DFT results

formula  space group  system  lab value  theory  remark  result
Cu3 O8 P2  R3  -  Cu3 O8 P2 (P-1): ordered moment = 0.68 μB (for Cu)  r2SCAN+D3(BJ)  not the ground state  max. atomic spin moment ms 0.700 μ_B
Ir5 Nb4 Zn1 (101) surface  P4/mmm  8.5 Å film  -  r2SCAN  -  average nearest-neighbor distance ⟨dNN⟩ 2.641 angstrom; distance between the top and bottom atomic planes of the slab 7.637 angstrom; minimum atomic pair distance r_min 2.575 angstrom
SrCaPtAl  R3m  (11-20) surface, 12.9 Å film  -  r2SCAN+SOC  -  surface energy 0.8 J/m²
Ag2 La1 Sn2 (100) surface  I4/mmm  4.5 Å film  -  PBEsol  -  surface energy 1.0 J/m²
Ge4 Ir1 Rh1  Fddd  substitutional In on the Ge site (InGe), 1 in 16  -  HSE06  -  density of electronic states g(E) within roughly 0.4 eV on either side of the Fermi level 0.337 states/eV per atom
Ba1 I1 Te1 (010) surface  Immm  13.0 Å film  -  HSE06  -  surface energy 0.1 J/m²
F1 H5 Rb2 Si1  I4mm  -  -  PET-MAD-S 1.6+D3(BJ) (machine-learned potential)  -  bulk modulus 20 GPa
C2 Nb2 Ti1 W1  Pm  -  -  vdW-DF3-opt2  -  density of electronic states g(E) within roughly 0.4 eV on either side of the Fermi level 0.537 states/eV per atom
C4 Nb2 Ti3 (001) surface  C2/m  19.6 Å film  -  LDA  doubtful: it includes the strain energy of another functional's geometry  surface energy 2.9 J/m²
Ge1 N3 Ti4  P63/mmc  -  -  r2SCAN+SOC  -  ΔEf -1.6 eV atom⁻¹
C1 Mg1 Ti2  R-3m  -  -  PET-MAD-S 1.6 (machine-learned potential)  -  ΔEf -0.6 eV atom⁻¹
In1 Ir2 Ti2  P4/mbm  neutral In-on-Ti antisite (InTi), 30-atom cell, from the pure elements  -  TM  doubtful: it includes the strain energy of another functional's geometry  formation energy 1.5 eV
Pd7CuP2  I4/mmm  (100) surface, 3.9 Å film  -  BEEF-vdW  doubtful  density of electronic states g(E) within roughly 0.2 eV on either side of the Fermi level 0.350 states/eV per atom
Mg3Cd3S2Se4  Cm  neutral S-on-Se antisite (site 2 of 4), 36-atom cell, from the pure elements  -  r2SCAN+rVV10  -  formation energy -0.4 eV
Cr2 V3 W6 (110) surface  C2/m  12.7 Å film  -  r2SCAN+rVV10  -  density of electronic states g(E) within roughly 0.2 eV on either side of the Fermi level 0.630 states/eV per atom
Ca1 P1 Zr1 (100) surface  P4/nmm  18.5 Å film  -  r2SCAN+SOC  doubtful: it includes the strain energy of another functional's geometry  surface energy 1.3 J/m²
Tl2ZrBr6  C2/m  (001) surface, 12.2 Å film  -  LAK  doubtful: it includes the strain energy of another functional's geometry  surface energy 0.1 J/m²
Ga2 Mg6 Sr1  P4/mmm  neutral Sr vacancy (VSr), 36-atom cell, from the pure elements  -  PBEsol  -  formation energy 3.2 eV
NaCl-type gadolinium phosphide  -  -  a = 5.723 Å (NaCl type), density = 6.668 g/cm³ (X-ray)  PBEsol  -  lattice parameter along the a axis 5.654 angstrom; density 6.919 g/cm^3; average nearest-neighbor distance ⟨dNN⟩ 2.827 angstrom; minimum atomic pair distance r_min 2.827 angstrom
Ca2 Ir2 Ni1 (100) surface  Immm  8.7 Å film  -  r2SCAN  -  surface energy 1.5 J/m²
Cd2 In1 O6 Sb1  R3  neutral Sb-on-Cd antisite (SbCd) (6-fold site), 30-atom cell, from the pure elements  -  r2SCAN  -  formation energy 1.8 eV
Ag1 Ba5 Zn4 (110) surface  P4/mmm  8.5 Å film  -  HSE06  -  density of electronic states g(E) within roughly 0.2 eV on either side of the Fermi level 0.802 states/eV per atom
H1 K1 Pd1 (100) surface  Cmcm  10.9 Å film  -  vdW-DF2  doubtful: it includes the strain energy of another functional's geometry  surface energy 0.4 J/m²
Ag1 Au8 Pd2 (001) surface  C2/m  12.3 Å film  -  SG4  doubtful: it includes the strain energy of another functional's geometry  surface energy 1.5 J/m²
Ba2 Br2 C1 N2  C2/m  substitutional Se on the Br site (SeBr), 1 in 8  -  r2SCAN  -  net μ_spin per cell 1 μ_B; max. atomic spin moment ms 0.752 μ_B
ordered Sn0.5Ge0.5  R-3m  substitutional Si on the Sn site (SiSn) (next to 4 Ge), 1 in 16  -  PET-MAD-S 1.6 (machine-learned potential)  -  ΔE_sub 0.3 eV
Ni3P (trinickel phosphide)  -  (001)-oriented slab, about 10 Å thick, with Co for the outermost Ni  -  HISS  -  magnetic moment per atom 0.3 μB per atom
Mo1 Pt4 Si6 V1  Pm  neutral Pt vacancy (Vac_Pt) (site 1 of 4), 24-atom cell  -  MS-PBEl  -  density of electronic states g(E) within roughly 0.4 eV on either side of the Fermi level 0.265 states/eV per atom
Nb1 Ru2 Zr1  P4/mmm  neutral Nb-on-Ru antisite (NbRu), 32-atom cell  -  r2SCAN  -  density of electronic states g(E) within roughly 0.4 eV on either side of the Fermi level 0.732 states/eV per atom
2H-niobium disulphide  P63/mmc  -  -  r2SCAN-L  -  density of electronic states g(E) within roughly 0.4 eV on either side of the Fermi level 0.716 states/eV per atom
Ca2 Ge3 Pd4 Sc1  P-4m2  -  -  TM  -  density of electronic states g(E) within roughly 0.4 eV on either side of the Fermi level 0.572 states/eV per atom
Cs2WBr6 (cesium hexabromotungstate(IV))  Fm-3m  -  formation enthalpy = -1132 kJ/mol (single crystal, 298 K)  PET-OMat-S (machine-learned potential)  -  ΔEf -1.3 eV atom⁻¹